First-principles data

Within HSE06@PBE, a neutral Si vacancy in alpha-cristobalite SiO2 [P41212] (24-atom cell) is found to have a theoretical widest gap near the Fermi level of 3.734 eV, a theoretical gap between filled and empty levels of 2.124 eV, a net spin moment of the cell of 4 μB and a largest spin moment on one atom of 0.566 μB. Experimentally, undoped SiO2 (amorphous, fused silica) has a band gap of 9.0 eV (298 K).
Within HSE06@PBE, vacancy-ordered double perovskite cesium chlorostannate (111) (film thickness 6.0 Å) is found to have an ionization potential of 7.79 eV.
Within WC, a (100)-oriented film of tungsten molybdenum silicide WMoSi₄ (~8 Å thick ({001} of the parent tetragonal lattice), outermost Si replaced by Al) is found to have a density of states within about 0.2 eV of the Fermi level of 0.765 states/eV per atom.
Within LDA, α-diiron trioxide is found to have a density of states within about 0.4 eV of the Fermi level of 1.262 states/eV per atom, a spin polarisation near the Fermi level of -26.83 % and a largest spin moment on one atom of 2.878 μB. Experiment gives it an ordered moment of 4.6 μB (for Fe).
Within GGA-PBEsol, a (111)-oriented surface of Ag-Zn compound Ag₃Zn [Pm3̄m] (film thickness 6.9 Å) is found to have a mean distance to the nearest neighbour of 2.815 Å, a distance between the film's outermost nuclei of 4.686 Å and a shortest distance between two atoms of 2.803 Å.
A (110)-oriented film of Cu-Al compound CuAl (around 10 angstroms thick, outermost aluminum swapped out for bismuth) was studied in GGA-PBEsol, where its work function equals 3.45 eV.
the yttrium scandium indium nitride YSc₂InN₄ [R3m] was studied in GGA-PBEsol, where its volume equals 12.3 Å³/atom.
Within GGA-PBEsol, a neutral missing Sn atom (V(Sn)) (6-fold site) in gamma-tritin tetranitride (28-atom simulation cell) is found to have a largest spin moment on one atom of 0.404 μB.